Compound & Symmetry & Case & Functional & Cell volume per atom [Å^3/atom] & experiment \\
\hline
tetragonal silver aluminium selenide & P$\bar{4}$m2 & - & r2SCAN & 24.5 & AgAlSe2 (I-42d): volume 23.83 Å³/atom (diffraction) \\
AuGeTe4 & C2/m & +2.4% biaxial strain in the (010) plane & HSE06 & 27.8 & - \\